Simulation summary

We ran MS-B86bl on CoTi2 (space group I4/mcm) and found that its volume is 14.8 Å³/atom. In the lab, CoTi2 (Fd-3m) shows a volume of 12.70 Å³/atom (diffraction).

When C14H12O8S4 (space group P-1) (+2.4% strain applied along the [100] axis) is calculated with r2SCAN, the electron effective mass is 3.40 m_e.

We ran HISS on FeMnPtAu5 (space group Pmm2) and found that its magnetic moment is 1.05 μB/atom.

We ran rev-vdW-DF2 on PtHf2S6 (space group R-3) and found that its theoretical band gap is 1.26 eV.

We ran HSE06 on InNb2Hf (space group P4/mmm) (remark: doubtful: it includes the strain energy of another functional's geometry) and found that its formation energy is -0.07 eV/atom.

When SnFeSi2 (space group Cmcm) is calculated with PBEsol, the density of states within about 0.2 eV of the Fermi level is 0.448 states/eV per atom.

When SiCl2F3I (space group Cmce) is calculated with r2SCAN+D3(BJ) (remark: without LO-TO splitting), the highest zone-center phonon is 1023 cm-1.

When C6Al2Cl10N2S4 (space group P-1) (-1% strain applied along the [001] axis) is calculated with HSE06+D3, the volume is 23.1 Å³/atom. Measurements on unstrained C6Al2Cl10N2S4 (P-1) find a volume of 22.63 Å³/atom (293 K, diffraction).